MoReS₄, sheet, both in-plane lattice constants changed by +1% by DFT-LDA (remark: without LO-TO splitting) => highest phonon wavenumber at q = 0 (without LO–TO splitting) 421 cm-1
HfSnO₄ (#65), +2.4% uniaxial strain parallel to [100] by GGA-PBEsol (remark: without LO-TO splitting) => highest phonon wavenumber at q = 0 (without LO–TO splitting) 744 cm-1
ScAlO3 (C2/m) by MACE-MPA-0 (machine-learned potential) (remark: without LO-TO splitting) => highest phonon wavenumber at q = 0 (without LO–TO splitting) 742 cm-1
Li2Nb2O3Te3 (R3) by SevenNet-l3i5 (machine-learned potential) (remark: without LO-TO splitting) => highest phonon wavenumber at q = 0 (without LO–TO splitting) 545 cm-1
Hg₂AsCl (#160) by DFT-LDA (remark: without LO-TO splitting) => highest phonon wavenumber at q = 0 (without LO–TO splitting) 198 cm-1
Ta₃W₃N₄ (#99) by MACE-MPA-0 (machine-learned potential) (remark: without LO-TO splitting) => highest phonon wavenumber at q = 0 (without LO–TO splitting) 445 cm-1
hcp tantalum by RPBE (remark: without LO-TO splitting) => highest phonon wavenumber at q = 0 (without LO–TO splitting) 181 cm-1
Sr2PbMnO6 (P-3m1) by GGA-PBEsol (remark: not the ground state; without LO-TO splitting) => highest phonon wavenumber at q = 0 (without LO–TO splitting) 616 cm-1
Mg₂Bi₂Te₅ (#164) by rVV10 (remark: without LO-TO splitting) => highest phonon wavenumber at q = 0 (without LO–TO splitting) 276 cm-1
Al₃AsSb₂ (#156) by r²SCAN (remark: without LO-TO splitting) => highest phonon wavenumber at q = 0 (without LO–TO splitting) 361 cm-1
Ce₃Ga (#221) by MACE-MPA-0 (machine-learned potential) (remark: without LO-TO splitting) => highest phonon wavenumber at q = 0 (without LO–TO splitting) 104 cm-1
YSc2AlN4 (P4/mmm) by GGA-PBE (remark: without LO-TO splitting) => highest phonon wavenumber at q = 0 (without LO–TO splitting) 768 cm-1
ordered Sn₀.₂₅Si₀.₇₅ (#115) by r²SCAN (remark: without LO-TO splitting) => highest phonon wavenumber at q = 0 (without LO–TO splitting) 458 cm-1
K₄PtPdF₁₂ (#166) by PET-MAD-S 1.6 (machine-learned potential) (remark: without LO-TO splitting) => highest phonon wavenumber at q = 0 (without LO–TO splitting) 630 cm-1
KB₃C₅ (#38) by SevenNet-l3i5 (machine-learned potential) (remark: without LO-TO splitting) => highest phonon wavenumber at q = 0 (without LO–TO splitting) 1352 cm-1
α-cesium antimony chloride (#150) by GGA-PBEsol (remark: without LO-TO splitting) => highest phonon wavenumber at q = 0 (without LO–TO splitting) 296 cm-1 [expt.: Cs3Sb2Cl9 (orthorhombic beta phase, Pnma): highest zone-centre phonon 315 cm⁻¹ (single crystal, 300 K, Raman spectroscopy)]
MgCu2 (Fd-3m), at 5 GPa by RPBE (remark: without LO-TO splitting) => highest phonon wavenumber at q = 0 (without LO–TO splitting) 337 cm-1
MgAg2Cd (Fm-3m) by PET-OMAD-S (machine-learned potential) (remark: without LO-TO splitting) => highest phonon wavenumber at q = 0 (without LO–TO splitting) 216 cm-1
Li₂CuSn (#216), keeping the Li₂AuSn lattice by GGA-PBEsol (remark: without LO-TO splitting) => highest phonon wavenumber at q = 0 (without LO–TO splitting) 342 cm-1
WCS (#12) by PET-MAD-S 1.6 (machine-learned potential) (remark: without LO-TO splitting) => highest phonon wavenumber at q = 0 (without LO–TO splitting) 923 cm-1
GaAlPSb (#160) by MACE-MPA-0 (machine-learned potential) (remark: without LO-TO splitting) => highest phonon wavenumber at q = 0 (without LO–TO splitting) 373 cm-1
ordered Sn₀.₅Si₀.₅O₂ (#4) by rigid-ion Morse (force field) (remark: doubtful: it relaxed to a cell whose proportions differ from the given one's by over 8%; without LO-TO splitting) => highest phonon wavenumber at q = 0 (without LO–TO splitting) 1018 cm-1
CuSnO₂ (#99) by DFT-LDA (remark: without LO-TO splitting) => highest phonon wavenumber at q = 0 (without LO–TO splitting) 562 cm-1
hafnium ditelluride (#164), -4.5% uniaxial strain parallel to [11̄00] by DFT-LDA (remark: without LO-TO splitting) => highest phonon wavenumber at q = 0 (without LO–TO splitting) 191 cm-1
CsCl-type LaZn (#221) by DFT-LDA (remark: without LO-TO splitting) => highest phonon wavenumber at q = 0 (without LO–TO splitting) 117 cm-1
PbMg2SSe2 (P-3m1) by GGA-PBE (remark: without LO-TO splitting) => highest phonon wavenumber at q = 0 (without LO–TO splitting) 298 cm-1
O1-NiO2 (P-3m1), +1.5% biaxial strain in the (0001) plane by DFT-LDA (remark: without LO-TO splitting) => highest phonon wavenumber at q = 0 (without LO–TO splitting) 646 cm-1
alpha-Ga2O3 (R-3c), +2% biaxial strain in the (0001) plane by GGA-PBEsol (remark: without LO-TO splitting) => highest phonon wavenumber at q = 0 (without LO–TO splitting) 642 cm-1 [expt.: Ga2O3 (corundum, R-3c): highest zone-centre phonon 686.7 cm⁻¹ (film, Raman scattering)]
InAlPAs (#160), under biaxial strain of -1% in the (0001) plane by SevenNet-l3i5 (machine-learned potential) (remark: without LO-TO splitting) => highest phonon wavenumber at q = 0 (without LO–TO splitting) 370 cm-1
Ta2RuIrO8 (Cmmm) by SevenNet-0 (machine-learned potential) (remark: without LO-TO splitting) => highest phonon wavenumber at q = 0 (without LO–TO splitting) 691 cm-1
sodium peroxide (#189), under biaxial strain of -1.6% in the (112̄0) plane by GGA-PBE (remark: without LO-TO splitting) => highest phonon wavenumber at q = 0 (without LO–TO splitting) 840 cm-1 [expt.: unstrained NaO (P-62m): highest zone-centre phonon 794 cm⁻¹ (powder, Raman)]
2H-SiC (P63mc), -1.5% uniaxial strain along [0001], other dimensions held by PET-OMAD-S (machine-learned potential) (remark: without LO-TO splitting) => highest phonon wavenumber at q = 0 (without LO–TO splitting) 856 cm-1 [expt.: unstrained SiC (3-layer polytype, F-43m): highest zone-centre phonon 795 cm⁻¹ (Raman)]